Calculated properties

* trigonal LiMgInF₆(11-20) in No. 150, against: InP: HSE06, with the vacuum from r²SCAN+rVV10 ionisation energy calculated with HSE06 11.22 eV, depth of the HSE06 conduction band minimum below the vacuum level 3.47 eV
* trigonal Mg₂(CN₂)Cl₂ in No. 164: GW (G0W0@r²SCAN) calculated energy gap 6.70 eV
* Ni(aminopyrazine)[Pt(CN)4] at −1.5% strain: the DFT code (rVV10) SO₂ binding strength 81.9 kJ mol⁻¹, CO₂ binding strength 49.6 kJ mol⁻¹, restricting pore diameter 3.7 Å, pore volume fraction 47.3 %
* trigonal RbLuW₂O₈ in No. 164: r2SCAN self-trapped hole level depth 1.77 eV, self-trapping energy of the hole polaron 0.75 eV
* spinel CdAl₂S₄ in No. 227: r2SCAN atomic volume 19.5 Å³/atom [experimental value: CdAl2S4 (I-4): volume 22.82 Å³/atom (diffraction)]
* KNaRu2As2 in P4mm: r²SCAN+rVV10 atomic volume 21.2 Å³/atom
* orthorhombic LiZn₂GaO₄ in No. 36: r2SCAN atomic volume 11.2 Å³/atom
* hexagonal LaPdIn in No. 189: r2SCAN ΔE_f -0.89 eV per atom
* beta-Ga₂O₃: r²SCAN+rVV10 CBM effective mass 0.27 m_e [experimental value: electron mass 0.28 m_e (β)]
* HfO2: monoclinic HfO2 with 2 N added and 1 O removed, in charge state −2, structure f29f93: PBEsol net change in energy since the start -0.43 eV
* 1T-GeI₂: optB86b-vdW mass per unit volume 5.09 g/cm3, formation energy with respect to competing phases -132 meV atom⁻¹
* ZnBeS2 in P3m1, P on S's site: r²SCAN, against HSE06's band edges donor ionization energy 4.14 eV, energy of the defect's acceptor level (E_VBM = 0) 0.79 eV, ionization energy of the deepest defect level, measured from the nearer band edge 0.79 eV
* pyrite-type PdAs₂: r2SCAN mass per unit volume 7.77 g/cm3, formation energy with respect to competing phases -102 meV atom⁻¹, cohesive energy E_c 3.63 eV per atom, electronic density of states at the Fermi level N(E_F) 0.15 per eV per atom [experimental value: density 7.93 g/cm³ (pyrite, single crystal, calculated from the measured unit cell)]
* OsRh2Ir2 in C2/m: r2SCAN mass per unit volume 18.58 g/cm3, formation energy with respect to competing phases 25 meV atom⁻¹, cohesive energy E_c 6.65 eV per atom, electronic density of states at the Fermi level N(E_F) 0.98 per eV per atom
* orthorhombic LuZrF₇ in No. 18: r2SCAN magnetization M 0.00 μB/atom
* Zr2Ti5N8 in P-1: r2SCAN magnetization M 0.00 μB/atom
* orthorhombic Ba₂ScGaO₅ in No. 63: r2SCAN ΔE_f -3.04 eV per atom
* orthorhombic PbZrSi₂O₈ in No. 51: r²SCAN+rVV10 magnetization M 0.00 μB/atom
* MoS2: monolayer MoS2 with 2 C and 1 O added, and 2 S removed, structure da9a54: PBEsol net change in energy since the start 0.59 eV
* monoclinic K₄Zr₆SbTe₁₁ in No. 6: r2SCAN magnetization M 0.00 μB/atom
* tetragonal CsAlS₂ in No. 122: r²SCAN+rVV10 ΔE_f -1.48 eV per atom
* aragonite-type LaBO₃(011): r²SCAN+rVV10 E_surf 1.14 J/m²
* kyawthuite (BiSbO₄): r²SCAN+rVV10 magnetization M 0.00 μB/atom
* rhombohedral SiNF in No. 166: r²SCAN+D4 atomic volume 11.4 Å³/atom
* NaTaTe2 in Cm: r²SCAN+rVV10 magnetization M 0.00 μB/atom
* NaCl-type HgPo(311): r²SCAN+rVV10 workfunction 4.70 eV
* CF₂(CN)₂ system under study: r²SCAN-D4 magnitude of the lattice energy 43.8 kJ mol⁻¹, volumetric mass density 1.72 g/cm3
* monoclinic CsCuAu₂S₂ in No. 12, anion: S: r²SCAN+rVV10 hydrolysis reaction energy ΔE for H₂S generation 0.20 eV per H₂O
* monoclinic Ti₂WB₆ in No. 12: r2SCAN magnetization M 0.00 μB/atom
* rock-salt YTe: PBE magnetization M 0.00 μB/atom
* rhombohedral ScInF₆ in No. 148, carriers: electrons: a calculation of masses (PBEsol's bands fitted to HSE06's, without spin-orbit coupling) smallest HSE06 direct gap between the first and second conduction bands near the band edge 1.35 eV
* triclinic Sr₂Ca₉O₁₁ in No. 2: r2SCAN mass per unit volume 3.73 g/cm3, formation energy with respect to competing phases 20 meV atom⁻¹, cohesive energy E_c 5.59 eV per atom